At the DFT (PBEsol) level, the (001) surface plane of YZr₂N₃ (space group I4/mmm) shows a specific surface energy of 1.37 J/m².

According to DFT (r2SCAN), Ru₂Be₂Ga (space group I4/mmm) has a ρ of 8.45 g/cc, an energy above the convex hull of competing phases of 224 meV/atom, an atomisation energy per atom of 4.82 eV atom⁻¹ and a DOS at the Fermi level of 0.57 per eV per atom.

At the r2SCAN+rVV10 level, the (101) surface plane of La₃SbO₇ (space group Cmcm) shows an E_vac − E_CBM (semilocal DFT) of 2.36 eV and an ionisation potential from a semi-local functional of 6.02 eV.

At the r2SCAN+U level, Y2MnFeO6 (space group P21/c) shows a shear modulus G of 78 GPa.

At the DFT (PBEsol) level, the (112) surface plane of Rh₂As (space group Pnma) shows a specific surface energy of 1.62 J/m².

At the r2SCAN+U level, Fe3O4 (space group Cmcm) shows a cell volume per atom of 9.9 Å³/atom. As measured, Fe3O4 (Fd-3m) has a volume of 10.53 Å³/atom (8 K, diffraction).

According to r2SCAN+rVV10, Sr₃Hg₃Bi₄ (space group I-43d) has a cell volume per atom of 31.0 Å³/atom.

According to HSE06+D3, AgIn₃Sb₂Te₂ (space group P-4m2) has a formation enthalpy of -0.20 eV atom⁻¹.

According to the study of a defect (r2SCAN, against HSE06's band edges, with one trapped carrier's self-interaction removed), Sr(Y) in Y₂Mo₄O₁₅ (space group P2₁/c) has a ΔE_f of the defect at midgap under optimal growth conditions for its formation of 1.46 eV.

According to DFT (r2SCAN), Ta₂OsB₂ (space group P4/mnc) has a ρ of 16.07 g/cc, an energy above the convex hull of competing phases of 11 meV/atom, an atomisation energy per atom of 7.99 eV atom⁻¹ and a DOS at the Fermi level of 0.38 per eV per atom.

According to an optimally tuned hybrid (PBE-based), sulvanite-type Cu₃VTe₄ (space group P-43m) has a tuned short-range Fock exchange fraction α of 13.6 % and a mean-square spread of the Wannier orbital chosen for optimal tuning of 3.31 Å².

According to DFT (r2SCAN), Y₂FeCrO₆ (space group P2₁/c) has a net spin moment of 0.20 μB per atom.

At the DFT (r2SCAN) level, the (20-1) surface plane of AgPdO₂ (space group P2/m) (remark: may be polar) shows a specific surface energy of 1.10 J/m².

At the DFT (r2SCAN) level, CaPr₂Ta₂N₆ (space group I4/mmm) shows a ρ of 7.93 g/cc and an energy above the convex hull of competing phases of 7 meV/atom.

According to DFT (r2SCAN), the (101) surface plane of chalcopyrite AgAlS₂ has a specific surface energy of 0.54 J/m².

According to DFT (r2SCAN), neutral V(N) in Ta₄Ni₂N (space group Fd-3m) has a total magnetic moment difference (cell with one vacancy minus perfect cell) of 0.00 μB.

According to DFT (r2SCAN), the (211) surface plane of Ti₂Al (space group I4/mcm) has a work function Φ of 4.11 eV.

At the DFT (r2SCAN) level, the (001) surface of ScMn2 (space group Cmcm) shows a specific surface energy of 1.87 J/m².

At the hybrid DFT (HSE06) level, CaNb2O6 (space group Pnma) shows a calculated band gap E_g of 4.65 eV.

At the r2SCAN+rVV10 level, the (110) surface plane of In₄PbBi₃ (space group I4/mcm) shows a specific surface energy of 0.55 J/m².

At the hybrid DFT (HSE06) level, ordered Hf₀.₅Ti₀.₅O₂ (space group Cmmm) shows a calculated direct gap E_g^dir of 3.88 eV.

At the hybrid DFT (HSE06) level, Pb₁₅TiO₁₇ (space group Pmm2) shows a calculated band gap E_g of 2.17 eV.

At the hybrid DFT (HSE06) level, LaSb₃O₉ (space group Cmcm) shows a calculated band gap E_g of 3.60 eV.

According to r2SCAN+U+rVV10, cryolite-type Na₃CuF₆ (space group P2₁/c) has a formation enthalpy of -2.51 eV atom⁻¹.

According to r2SCAN+rVV10, AgIn₄GaSe₈ (space group P-42m) has a ρ of 5.42 g/cc, an energy above the convex hull of competing phases of 10 meV/atom and an atomisation energy per atom of 3.35 eV atom⁻¹.

According to r2SCAN+rVV10, AgI (space group F-43m) has a cell volume per atom of 34.6 Å³/atom. In experiments on AgI (F-43m), the volume is 34.31 Å³/atom (diffraction).

At the r2SCAN+rVV10 level, neutral V(Mo) in ordered MoTe₁.₅Se₀.₅ (space group P3m1) shows a total magnetic moment difference (cell with one vacancy minus perfect cell) of 2 μB.

At the DFT (r2SCAN) level, interstitial H in TaV3C (space group Pnma) shows a binding energy for single-H insertion of 0.51 eV, a relaxation volume Ω_rel of an interstitial hydrogen atom of 1.9 Å³ and a change in total magnetic moment of the cell on adding one H atom of 0.00 μB.

According to DFT (r2SCAN), K₃VO₄ (space group I-42m) has a shear modulus G of 9 GPa and a Young's modulus (Y) of 26 GPa.

According to r2SCAN+rVV10, ε-InSe (space group P-6m2) has an E_exf per unit area of 15.4 meV/Å², an IP of the freestanding monolayer of 6.266 eV, a net sheet magnetisation of a free-standing layer of 0 μB per nm², a calculated difference between the minimum direct gap and the fundamental band gap of the freestanding monolayer of 0.07 eV and a calculated bandgap difference ΔE_g (isolated layer minus bulk crystal) of 1.26 eV.

At the the study of adsorption in HSE06+D4 (starting from r2SCAN's structures) level, the (110) surface plane of AgMg₂GaS₄ (space group Pmn2₁) (slab: large) shows a CO adsorption energy (HSE06+D4) of -0.62 eV.

At the r2SCAN+D4 level, Ag₂SiS₃ (space group P2₁/c) shows a shear modulus G of 15 GPa and a Young's modulus (Y) of 39 GPa.